Crystal, Space group, Case, Functional, Remark, Result, experiment
MgCdZn2Te4, I-4, -, r²SCAN, -, calculated largest gap near EF 1.884 eV; calculated HOMO-LUMO gap 1.884 eV, -
Zr2VTe6, -, "neutral Te vacancy (next to 3 Zr) in a sheet, 27-atom cell", LDA, doubtful, E_vac − EF 4.90 eV, -
YAg2In (110) surface, Fm-3m, thickness t = 7.3 Å, PBEsol, -, surface formation energy 1.17 J m⁻², -
Ta2Nb2Ru (110) surface, I4/mmm, thickness t = 4.5 Å, vdW-DF3-opt1, doubtful: it includes the strain energy of another functional's geometry, surface formation energy 2.69 J m⁻², -
K3CuC4N4, R3c, "B substituting for C (2-fold site), 1 in 8", PBEsol, -, total magnetic moment per cell 1 Bohr magnetons; maximum spin magnetic moment on a single atom 0.174 Bohr magnetons, -
In4Ga2AsSb5, P3m1, "mercury-for-indium substitution (site 2 of 4), 1/12 substitution", r²SCAN, -, substitution energy E_sub 0.89 eV, -
D019 Fe3Sn, P63/mmc, -, optB88-vdW, -, electronic DOS in a window of about ±0.4 eV centered on the Fermi energy 0.746 states/eV per atom; spin polarization P close to the Fermi level -21.37 %; maximum spin magnetic moment on a single atom 2.307 Bohr magnetons, "ordered moment 2.27 μB (single crystal, for Fe, 2 K, SQUID saturation magnetisation per Fe)"
Zr3CuAl3Ge2, P-62m, -, HSE06, -, electronic DOS in a window of about ±0.4 eV centered on the Fermi energy 0.254 states/eV per atom, -
Ba3Al2SnO9, P-3m1, -, PBEsol, -, electronic DOS in a window of about ±0.4 eV centered on the Fermi energy 0.729 states/eV per atom, -
LaSc5Al4, P4/mmm, "barium-for-lanthanum substitution, 1/4 substitution", r²SCAN+SOC, doubtful: it includes the strain energy of another functional's geometry, substitution energy E_sub 1.04 eV, -
Sr3SbBr3, Pm-3m, "bismuth-for-antimony substitution, 1/4 substitution", HSE06, doubtful: it includes the strain energy of another functional's geometry, substitution energy E_sub 0.45 eV, -
KAcSeTe, R3m, "neutral missing tellurium atom, 28-atom supercell, referenced to the pure elements", r²SCAN, -, ΔEf 4.45 eV, -
CuPdBiSe3, P212121, "(010) surface, 7.9 Å film", HSE12, -, calculated minimum direct band gap 1.200 eV, -
La2Ni3Si2, C2/m, "(001) surface, 11.9 Å film", HSE06, -, E_vac − EF 3.61 eV, -
Mn2Ni4Au2N, I4/mmm, -, HSE06, not the ground state, electronic DOS in a window of about ±0.4 eV centered on the Fermi energy 0.187 states/eV per atom; spin polarization P close to the Fermi level 11.78 %; maximum spin magnetic moment on a single atom 3.719 Bohr magnetons, -
LaIrSn (10-10) surface, P-62m, thickness t = 19.3 Å, HSE06, -, calculated band-gap energy 0.00 eV, -
Cu3V2O8, -, "thin film exposing the (001) face, ~12 Å thick, outermost O replaced by S", PBEsol, -, electronic DOS in a window of about ±0.2 eV centered on the Fermi energy 0.370 states/eV per atom; spin polarization P close to the Fermi level -64.01 %; maximum spin magnetic moment on a single atom 0.434 Bohr magnetons, -
Ra2Sn (111) surface, Fm-3m, thickness t = 9.8 Å, HSE06, -, calculated minimum direct band gap 0.791 eV, -
Nb4AgSnC2, P-6m2, "(11-20) surface, 4.8 Å film", LDA, -, E_vac − EF 4.22 eV, -
Cs2SnBr4I2, I4/mmm, -, WC, -, calculated band-gap energy 0.94 eV, "Cs2SnBr4I2 (alloy, Fm-3m): optical gap 1.63 eV (film, UV-vis-NIR absorption edge)"
TaRh (100) surface, Pmma, thickness t = 20.4 Å, HSE06, -, calculated band-gap energy 0.00 eV, "bulk TaRh (phase not stated): band gap 0 eV (a metal, no gap)"
LaRhAsO (100) surface, P4/nmm, thickness t = 6.1 Å, r²SCAN, -, calculated band-gap energy 0.00 eV, -
Ti2MoN3, P4/mmm, -, LDA, doubtful: it includes the strain energy of another functional's geometry, energy relative to the composition-weighted average of MoN and TiN in their Pm-3m forms -18.65 meV per atom, -
Sc3GaN4 (010) surface, C2/m, thickness t = 7.8 Å, optB88-vdW, -, VBM depth below vacuum 3.53 eV, -